Computed values

Free carriers (electrons) in Ag2MgGeS4 (I-4) was studied in HSE06 + spin-orbit coupling, where its thermopower S with 1e+18 carriers/cm³ at 300 K equals -307 μV/K, its thermopower S with 1e+19 carriers/cm³ at 300 K equals -131 μV/K and its thermopower S with 1e+20 carriers/cm³ at 300 K equals -35 μV/K. Free carriers (electrons) in Cs2TeOF4 (Cmcm) was studied in r2SCAN + spin-orbit coupling, where its thermopower S with 1e+18 carriers/cm³ at 600 K equals -758 μV/K, its thermopower S with 1e+19 carriers/cm³ at 600 K equals -560 μV/K, its thermopower S with 1e+20 carriers/cm³ at 600 K equals -362 μV/K and its thermopower S with 1e+21 carriers/cm³ at 600 K equals -165 μV/K. Within r²SCAN, ZnP2O6 (Cc) is found to have a static dielectric constant ε_0 of 6.2. Within r²SCAN, Cs2Sr2(CO3)3 (I213) is found to have a specific heat capacity at constant volume c_V (T = 298 K) of 0.439 J g⁻¹ K⁻¹. Cd2TeSe (R3m) (T/K = 300) was studied in r2SCAN+rVV10, where its lattice thermal conductivity κ_L equals 3.4 W/mK, its κ_lat without phonon-isotope scattering equals 3.4 W/mK, its phonon thermal conductivity for a grain size of 100 nm equals 2.0 W/mK, its thermal diffusivity of the lattice equals 2.6 mm²/s, its heat capacity at constant volume (C_v) equals 1.28 MJ/(m³ K) and its heat-capacity-weighted relative anharmonic linewidth (% of phonon frequency) equals 3.3. Within r²SCAN, SrZn2P2 (strontium zinc phosphide) (P-3m1) is found to have a u_rms,∥c(Sr, 298 K) of 0.090 Å, an rms displacement of Sr perpendicular to c at 298 K of 0.085 Å, a u_rms,∥c(Zn, 298 K) of 0.099 Å, an rms displacement of Zn perpendicular to c at 298 K of 0.096 Å, a u_rms,∥c(P, 298 K) of 0.083 Å and an rms displacement of P perpendicular to c at 298 K of 0.080 Å. Within r2SCAN+rVV10, CsTbS2 (cesium terbium sulfide) (R-3m) is found to have a vibrational contribution to the free energy at 50 K of 27 meV atom⁻¹, a vibrational contribution to the free energy at 100 K of 22 meV atom⁻¹, a vibrational contribution to the free energy at 200 K of -1 meV atom⁻¹, a vibrational contribution to the free energy at 298 K of -35 meV atom⁻¹, a vibrational contribution to the free energy at 600 K of -182 meV atom⁻¹ and a vibrational contribution to the free energy at 1000 K of -436 meV atom⁻¹. Within r²SCAN, Li2BeSiS4 (I-4) (at 600 K) is found to have a lattice thermal conductivity κ_L of 6.8 W/mK, a κ_lat without phonon-isotope scattering of 6.9 W/mK, a phonon thermal conductivity for a grain size of 100 nm of 4.7 W/mK, a thermal diffusivity of the lattice of 3.1 mm²/s, a heat capacity at constant volume (C_v) of 2.19 MJ/(m³ K) and a heat-capacity-weighted relative anharmonic linewidth (% of phonon frequency) of 2.8. Er3NiAl3Ge2 (erbium nickel aluminum germanide) (P-62m) was studied in r²SCAN, where its average on-site harmonic force constant for erbium equals 133 N/m, its average on-site harmonic force constant for nickel equals 91 N/m, its average on-site harmonic force constant for aluminum equals 102 N/m and its average on-site harmonic force constant for germanium equals 126 N/m. Within r²SCAN, YRhTe (yttrium rhodium telluride) (F-43m) is found to have a wavenumber of the highest-lying longitudinal polar phonon of 200 cm-1. Cu3TaTe3S (R3m) was studied in r2SCAN and r2SCAN+rVV10 (remark: signs depend on the cell's orientation), where its ionic contribution to the Pockels coefficient r22 equals 0.23 pm/V, its ionic contribution to the Pockels coefficient r33 equals -0.25 pm/V, its ionic contribution to the Pockels coefficient r51 equals 0.02 pm/V and its ionic contribution to the Pockels coefficient r13 equals 0.35 pm/V. W5Ge3 (tungsten germanide) (I4/mcm) was studied in r²SCAN, where its density of states at the Fermi level with spin-orbit coupling equals 0.50 per eV per atom. Within r2SCAN+rVV10, CdC10N2H8Br2 (Cmmm) (remark: has imaginary modes) is found to have a largest imaginary phonon frequency of -87 cm-1, a phonon cutoff frequency of 3205 cm-1 and a frequency of the highest longitudinal optical (LO) mode at the Γ point of 3205 cm-1. Within r2SCAN+rVV10, nickel thiophosphate (C2/m) is found to have a phonon cutoff frequency of 596 cm-1, a frequency of the highest longitudinal optical (LO) mode at the Γ point of 596 cm-1, a DOS-weighted average phonon frequency ω_av of 271 cm-1, a Θ_D from the first moment of the phonon DOS of 519 K, a width of the widest forbidden frequency range between phonon bands of 108 cm-1 and a ZPVE of 50.3 meV atom⁻¹. In experiments on it, the Debye temperature is 210 K (layered van der Waals honeycomb, single crystal, calorimetric, specific heat). CoFeTa4O12 (cobalt iron tantalum oxide) (Cmmm) (T/K = 600) was studied in r2SCAN+U, where its heat-carrier mean free path (median) equals 7.6 nm, its median velocity of the phonons responsible for heat conduction equals 2.7 km/s and its median relaxation time of heat-carrying phonons equals 2.5 ps. Within r2SCAN and r2SCAN+rVV10, AsS5F (P1) is found to have a highest linear electro-optical (Pockels) coefficient of 6.45 pm/V, a max. electro-optic FOM (n³r) of 68.8 pm/V and a largest electro-optic n³r normalised to the permittivity along the field of 13.1 pm/V. CrZrSnO6 (chromium zirconium tin oxide) (P42nm) (T/K = 600) was studied in r2SCAN+U, where its lattice thermal conductivity κ_L equals 4.5 W/mK, its κ_lat without phonon-isotope scattering equals 4.5 W/mK, its phonon thermal conductivity for a grain size of 100 nm equals 3.8 W/mK, its thermal diffusivity of the lattice equals 1.3 mm²/s, its heat capacity at constant volume (C_v) equals 3.34 MJ/(m³ K) and its heat-capacity-weighted relative anharmonic linewidth (% of phonon frequency) equals 4.8. Within r²SCAN, thallium(I) orthophosphate (P63) is found to have a ΔH_f of -1.68 eV/atom. Free carriers (electrons) in Sr2BN2Cl (Pnma) was studied in HSE06 + spin-orbit coupling, where its thermopower S with 1e+18 carriers/cm³ at 600 K equals -472 μV/K, its thermopower S with 1e+19 carriers/cm³ at 600 K equals -277 μV/K and its thermopower S with 1e+20 carriers/cm³ at 600 K equals -110 μV/K. Ba4CaCu2O6(CO3) (Amm2) was studied in r²SCAN (remark: Its Cu is formally divalent, but has no moment here. Opposed spins weren't tried, and may lie lower and have a far wider gap, so this state and its values may be false), where its shortest C–O bond length equals 1.29 Å, its shortest Cu–O bond length equals 1.79 Å, its shortest Ca–O bond length equals 2.21 Å and its shortest Ba–O bond length equals 2.77 Å. Sr4BiAsO (I4mm) was studied in r2SCAN+rVV10 and r2SCAN, where its maximum longitudinal piezoelectric coefficient e_33* equals 0.59 C/m2, its maximum longitudinal piezoelectric strain coefficient equals 9.3 pC/N, its max. shear d coefficient equals 9.2 pC/N, its magnitude of the hydrostatic piezoelectric strain constant equals 4.4 pC/N, its maximum longitudinal piezoelectric voltage coefficient g_33* equals 72.1 mV m/N and its max. thickness-mode k² equals 3.6 %. pseudowollastonite-type strontium germanate (C2/c) was studied in r²SCAN, where its u_rms(O) along a at 298 K equals 0.106 Å, its rms displacement of O along the b axis at 298 K equals 0.106 Å and its u_rms,∥c(O, 298 K) equals 0.099 Å. CaNbO3 (calcium niobium oxide) (Pnma) was studied in r²SCAN, where its average on-site harmonic force constant for calcium equals 88 N/m, its average on-site harmonic force constant for niobium equals 390 N/m and its average on-site harmonic force constant for oxygen equals 168 N/m. Within HSE06, Ag2FeGaO4 (silver iron gallium oxide) (P-3m1) is found to have a high-frequency relative permittivity of 5.60, an optical refractive index of 2.37, a Δn of 0.118, a normal-incidence reflectance below the band gap of 0.165 and an electronic part of the polarisability (α_el) of 14.1 Å³ per formula unit. Within r2SCAN+rVV10, BaSrAuSb (F-43m) is found to have an average on-site harmonic force constant for barium of 62 N/m, an average on-site harmonic force constant for strontium of 45 N/m, an average on-site harmonic force constant for gold of 16 N/m and an average on-site harmonic force constant for antimony of 67 N/m. Within HSE06 + spin-orbit coupling, free carriers (electrons) in hafnium titanate (P-1) (remark: The electrons are so heavy that they may hop rather than move in bands, which the calculation assumes) is found to have a thermopower S with 1e+18 carriers/cm³ at 900 K of -866 μV/K, a thermopower S with 1e+19 carriers/cm³ at 900 K of -667 μV/K, a thermopower S with 1e+20 carriers/cm³ at 900 K of -469 μV/K and a thermopower S with 1e+21 carriers/cm³ at 900 K of -272 μV/K. Within r2SCAN+rVV10, AgFe2GaTe4 (I-42m) is found to have a specific heat capacity at constant volume c_V (T = 298 K) of 0.240 J g⁻¹ K⁻¹. K2MnNb6Cl18 (potassium manganese niobium chloride) (R-3) was studied in r2SCAN+U, where its phonon cutoff frequency equals 369 cm-1, its DOS-weighted average phonon frequency ω_av equals 188 cm-1, its Θ_D from the first moment of the phonon DOS equals 360 K, its width of the widest forbidden frequency range between phonon bands equals 22 cm-1, its ZPVE equals 34.9 meV atom⁻¹ and its specific heat capacity at constant volume c_V (T = 298 K) equals 0.468 J g⁻¹ K⁻¹. P-type transport in Ba2VO2F5 (P-1) was studied in r2SCAN + spin-orbit coupling (remark: The holes are so heavy that they may hop rather than move in bands, which the calculation assumes), where its maximum PF/τ at 300 K equals 1.9 ×10¹⁰ W/(m K² s), its maximum PF/τ at 600 K equals 1.6 ×10¹⁰ W/(m K² s) and its maximum PF/τ at 900 K equals 1.5 ×10¹⁰ W/(m K² s). β-cobalt sulphate was studied in r2SCAN+U, where its relative change in cell parameter a (%) for a relative volume change of 1% equals 0.11, its percent change in lattice parameter b per 1% change in volume equals 0.45 and its percent c-axis strain at 1% volumetric strain equals 0.44. Free carriers (electrons) in Mg2TeSe (I-42d) was studied in HSE06 + spin-orbit coupling, where its thermopower S with 1e+18 carriers/cm³ at 300 K equals -284 μV/K, its thermopower S with 1e+19 carriers/cm³ at 300 K equals -114 μV/K and its thermopower S with 1e+20 carriers/cm³ at 300 K equals -37 μV/K. Within r²SCAN, Sr 3d core electrons in strontium aluminosilicate (C2/c) (reference: strontium, in space group 225) is found to have a binding energy with respect to the top of the valence band of 132.00 eV, a core-level shift (CLS) of -2.20 eV, a core-level shift in the initial-state approximation of -4.63 eV and a final-state contribution to the CLS of 2.42 eV.